| Formula | Space group | Case | Functional | Remark | Result | experiment |
|---|---|---|---|---|---|---|
| MgZnSn2O6 | R3 | - | PBEsol | - | directionally averaged hole effective mass (harmonic mean) 2.003 mₑ; G_VRH 63.49 GPa; isotropic Young's modulus in the Voigt–Reuss–Hill (VRH) scheme 167.7 GPa; C11 289.1 GPa; C12 135.7 GPa | - |
| Hg7S2Se3Te2 | R3m | fixed Cd7S2Se3Te2 cell | r²SCAN | - | frequency of the lowest Γ-point optical mode (negative values denote imaginary frequencies) 10.77 cm-1 | - |
| SrO4Cl2 | Ccce | - | PET-OMAD-S+D3(BJ) (machine-learned potential) | - | average volume per atom 15.1 Å³/atom | volume 16.28 Å³/atom (293 K, diffraction) |
| Ti6GaN | R-3 | - | MACE-MPA-0 (machine-learned potential) | - | average volume per atom 15.3 Å³/atom | - |
| In7N3Sb4 | R3 | - | r²SCAN | without LO-TO splitting | top zone-centre optical mode 475 cm-1 | - |
| V4GaC2P | P-6m2 | - | HSE06 | - | DOS within ~0.2 eV of E_F 0.328 states/eV per atom | - |
| Li3SbS4 | P-43m | -0.5% biaxial strain in the (001) plane | r2SCAN+SOC | - | calculated electronic band gap 1.60 eV | - |
| Ba3HfTi2P6 | C2/m | - | r²SCAN | - | crystal density 5.153 g cm⁻³; ⟨d_NN⟩ 2.736 angstrom; a-axis length 6.752 angstrom; b-axis lattice constant 11.68 angstrom; c-axis lattice parameter 7.470 angstrom; β (conventional cell) 107.5 deg | - |
| KSeO2F | P21/m | - | PBEsol | - | frequency of the lowest Γ-point optical mode (negative values denote imaginary frequencies) 45.80 cm-1 | - |
| YZn2Ga2 | I4/mmm | pressurized to 4.5 GPa | HSE06 | - | average volume per atom 17.4 Å³/atom | - |
| In3Al2N4Sb | R3m | - | HSE06 | - | DOS within ~0.2 eV of E_F 0.091 states/eV per atom | - |
| VMoPt4 | Pmmm | - | HISS | - | average volume per atom 14.4 Å³/atom | - |